Computed values

orthorhombic Mg₅ZnO₆ (space group Cmmm) (-0.5% biaxial strain in the (001) plane) was studied in LDA, where its calculated Eg^dir equals 3.867 eV.

Within GW (G₀W₀@PBEsol), trigonal SnSi₃C₄ (space group P3m1) (+2.25% biaxial strain in the (0001) plane) is found to have a calculated Eg^dir of 3.462 eV.

trigonal InGa₃Al₂P₆ (space group P3m1) was studied in HSE06@PBE, where its calculated Eg^dir equals 2.057 eV.

wurtzite AlAs (space group P63mc) (on the lattice of GaAs) was studied in PBE+D3, where its calculated Eg^dir equals 1.714 eV. Experiment gives unstrained AlAs (zinc blende, F-43m) a smallest direct gap of 2.9 eV (photoresponse of surface barrier contact).

pyrochlore Pb₂Ta₂O₇ (space group Fd3̄m) was studied in PBE0@PBE, where its calculated Eg^dir equals 3.797 eV.

monoclinic Ga₃AlN₄ (space group Pm) (at 16 GPa) was studied in r2SCAN, where its calculated Eg^dir equals 3.379 eV. In the lab, Ga3AlN4 (alloy, P63mc) shows a band gap of 3.95 eV (film, 106 nm, 300 K, spectroscopic ellipsometry).

orthorhombic CaCO₃ (space group Pnma) (+2.4% biaxial strain in the (001) plane, other dimensions held) was studied in PBE+D3, where its calculated Eg^dir equals 4.757 eV.

β-InSe (+1.5% biaxial strain in the (0001) plane, other dimensions held) was studied in r2SCAN+rVV10, where its calculated Eg^dir equals 0.534 eV. Experimentally, unstrained InSe (P63/mmc) has a band gap of 1.28 eV.

Within mBJ, monoclinic Li₄GeCO₆ (space group C2) (at 8 GPa) is found to have a calculated Eg^dir of 7.014 eV.

Within PBE0@PBE, trigonal W₄Se₅Te₃ (space group P3m1) is found to have a calculated Eg^dir of 2.024 eV.

orthorhombic Mg₃HgSTe₃ (space group Pmm2) (+1% uniaxial strain along [100]) was studied in PBE, where its calculated Eg^dir equals 1.178 eV.

Within HSEsol, orthorhombic MgZnO₂ (space group Pmmn) (+3.6% uniaxial strain along [001]) is found to have a calculated Eg^dir of 3.796 eV. Experimentally, MgZnO2 (alloy, P63mc) has a band gap of 4.5 eV (film).

Within rev-vdW-DF2, Ge2SbScTe5 (space group P3m1) (-1% uniaxial strain along [1-100]) is found to have a calculated Eg^dir of 0.396 eV.

Within PBE, 4H-SiC (space group P6₃mc) is found to have a calculated Eg^dir of 3.350 eV. In experiments on SiC (cubic, F-43m), the smallest direct gap is 6.0 eV (300 K).

defect chalcopyrite HgIn₂Te₄ was studied in rSCAN, where its calculated Eg^dir equals 0.937 eV. In experiments on HgIn2Te4 (I-4), the band gap is 0.86 eV (defect chalcopyrite, 298 K, structure assignment uncertain).

orthorhombic HfZrS₄ (space group Cmmm) (at 4 GPa) was studied in HSE06@PBE, where its calculated Eg^dir equals 1.127 eV.

monoclinic Sr₂HfSnO₆ (space group C2/m) (-1% biaxial strain in the (001) plane) was studied in AM05, where its calculated Eg^dir equals 4.284 eV.

Within PBE, PbSb2O6-type SrSb2O6 (space group P-31m) is found to have a calculated Eg^dir of 3.351 eV.

Within GW (G₀W₀@LDA), KNaH2S2 (space group Pm) (-1.5% biaxial strain in the (001) plane, other dimensions held) is found to have a calculated Eg^dir of 4.962 eV.

Within PBE, monoclinic Al₆P₅As (space group Cm) is found to have a calculated Eg^dir of 0.722 eV.

A two-dimensional crystal of Ge₄SSeTe₂ was studied in r2SCAN, where its calculated Eg^dir equals 0.920 eV.

trigonal Sr₂CaO₃ (space group P3̄m1) (+2.4% biaxial strain in the (0001) plane, other dimensions held) was studied in HSEsol, where its calculated Eg^dir equals 4.880 eV.

Within HSE06@PBE, a two-dimensional crystal of Sb₃InSe₂Te₄ (+0.75% uniaxial strain in its plane, at right angles to a shortest lattice vector) is found to have a calculated Eg^dir of 1.356 eV.

trigonal Ba₃SrNb₂O₉ (space group P3̄m1) (+2% uniaxial strain along [0001], other dimensions held) was studied in GLLB-SC, where its calculated Eg^dir equals 5.669 eV.

Within GW (G₀W₀@PBE), rhombohedral LiAuF₆ (space group R3̄) is found to have a calculated Eg^dir of 5.464 eV.

Within HSE06@PBE, trigonal GaAl₂N₃ (space group P3m1) (+3% shear strain between [11-20] and [1-100]) is found to have a calculated Eg^dir of 4.223 eV. Experiment gives GaAl2N3 (alloy, P63mc) a band gap of 4.87 eV (film, optical transmittance and reflectance).

Within PBEsol, tetragonal Zn₂SeS (space group P4̄m2) (+2% biaxial strain in the (001) plane) is found to have a calculated Eg^dir of 1.451 eV.

Within HSEsol, BaSrTi2O6 (space group R3m) (+1% biaxial strain in the (0001) plane) is found to have a calculated Eg^dir of 3.570 eV. Experimentally, BaSrTi2O6 (alloy, Pm-3m) has a smallest direct gap of 3.96 eV (film, optical transmittance).

orthorhombic BaPbTi₂O₆ (space group Pmm2) was studied in PBEsol+U, where its calculated Eg^dir equals 2.489 eV.

tetragonal AuBr (space group P4₂/ncm) (+2% uniaxial strain along [100]) was studied in PBE+D3(BJ), where its calculated Eg^dir equals 1.542 eV.

rhombohedral SnSi₄C₅ (space group R3m) (+3% uniaxial strain along [11-20]) was studied in GFN1-xTB (tight binding), where its calculated Eg^dir equals 2.583 eV.

trigonal BeZnSeTe (space group P3m1) was studied in PBE, where its calculated Eg^dir equals 1.200 eV.